Calculated properties

[evGW@r2SCAN] titanium iridium rhodium antimonide Ti4IrRh3Sb4 in P-43m: calculated VBM–CBM gap = 1.39 eV
[r2SCAN0+SOC] Ba2ZrTiO6 in Fm-3m, +1.5% uniaxial strain along [111]: calculated VBM–CBM gap = 4.86 eV; vs measured: unstrained Ba2ZrTiO6 (alloy, Pm-3m): band gap 3.3 eV (diffuse reflectance)
[r2SCAN+rVV10] alarsite (aluminum arsenate), +1.5% (0001) biaxial strain, out-of-plane dimension fixed: calculated VBM–CBM gap = 4.91 eV
[HSE06] ordered Sn0.8Ge0.2Te in I4: calculated VBM–CBM gap = 0.69 eV
[SCAN0] silver zinc indium selenide AgZn2InSe4 in I-42m, (001) biaxial strain, ε = -1.5%: calculated VBM–CBM gap = 2.40 eV
[PBEsol] Sn3Si6C in Imm2, P = 1 GPa: calculated VBM–CBM gap = 0.00 eV
[GW (G0W0 from HSE06)] cesium lithium phosphide CsLi2P in R-3m: calculated VBM–CBM gap = 1.92 eV
[HSE06] CsLi2Bi intermetallic in Pmmn: calculated VBM–CBM gap = 0.86 eV
[revTPSS] lanthanum zinc silicide LaZn3Si in P4mm: calculated VBM–CBM gap = 0.00 eV
[r2SCAN0] TlGaSSe in R3m: calculated VBM–CBM gap = 1.57 eV
[HISS] Pb3GeS3Se in R3m: calculated VBM–CBM gap = 0.94 eV
[HSE06] zirconium monosulfide in P-62m: calculated VBM–CBM gap = 0.00 eV; vs measured: ZrS (NaCl type, Fm-3m): band gap 0 eV (a metal, no gap)
[WC] Th2N2Se in P-3m1, ε_[1-100] = +2%, uniaxial: calculated VBM–CBM gap = 1.29 eV
[LDA] molybdenum ruthenium rhodium silicide Mo2RuRh3Si2 in I4mm, ε_[110] = -2.4%, uniaxial: calculated VBM–CBM gap = 0.00 eV
[WC] Ca2SSe in P4/mmm: calculated VBM–CBM gap = 2.09 eV
[r2SCANh+SOC] ordered In0.4Al0.6Sb in R3m: calculated VBM–CBM gap = 1.21 eV
[HSE06] HfTiWC2 in R3m: calculated VBM–CBM gap = 0.00 eV
[HSE12] barium platinum oxide Ba2PtO4 in Pbam: calculated VBM–CBM gap = 2.87 eV
[PBE0] stannite Cu2HgGeS4 in I-42m, -0.5% biaxial strain in the (110) plane: calculated VBM–CBM gap = 1.77 eV; vs measured: unstrained Cu2HgGeS4 (high-temperature orthorhombic, Pmn21): band gap 1.6 eV
[M08-HX] Sn2OF2 in C2/m: calculated VBM–CBM gap = 5.40 eV
[r2SCAN] strontium magnesium titanium oxide SrMg2Ti2O7 in Imm2, -3% strain along [100], no Poisson relaxation: calculated VBM–CBM gap = 2.68 eV
[HSE06] GaAl4BAs6 in Cm: calculated VBM–CBM gap = 1.33 eV
[PBEsol+DMFT] corundum-type V2O3 in R-3c, -1.2% biaxial strain in the (10-10) plane: calculated VBM–CBM gap = 0.00 eV; vs measured: unstrained V2O3 (phase not stated): band gap 0.66 eV (70 K)
[r2SCAN+rVV10] FeZn2Cu intermetallic in P4/mmm: calculated VBM–CBM gap = 0.00 eV
[r2SCAN+D3(BJ)-ATM] Cs2PoI6 in I4/m, +4.5% (001) biaxial strain, out-of-plane dimension fixed: calculated VBM–CBM gap = 1.99 eV
[HSE06] V3TiC2Ge2 in P3m1: calculated VBM–CBM gap = 0.00 eV
[HSE12s] tin sesquisulfide in C2/m: calculated VBM–CBM gap = 0.00 eV; vs measured: Sn2S3 (Pnma): band gap 1.1 eV (single crystal, 300 K, indirect, XPS and IPES)
[r2SCAN+SOC] In6P4SbAs in Cm, +3% biaxial strain in the (010) plane, other dimensions held (remark: doubtful: so small a gap may close between the k-points): calculated VBM–CBM gap = 0.03 eV
[QSGW] B1 aluminum nitride, (110) biaxial strain, ε = -2%: calculated VBM–CBM gap = 6.94 eV; vs measured: unstrained AlN (P63mc): band gap 6.0 eV (direct)
[HSE06] LiCuSc2Te4 in I-42m: calculated VBM–CBM gap = 2.25 eV
[BEEF-vdW] MgAu2SiSe4 in I-42m: calculated VBM–CBM gap = 0.00 eV
[DD-r2SCANH] NbIrSn in F-43m, +1.6% biaxial strain in the (001) plane: calculated VBM–CBM gap = 0.98 eV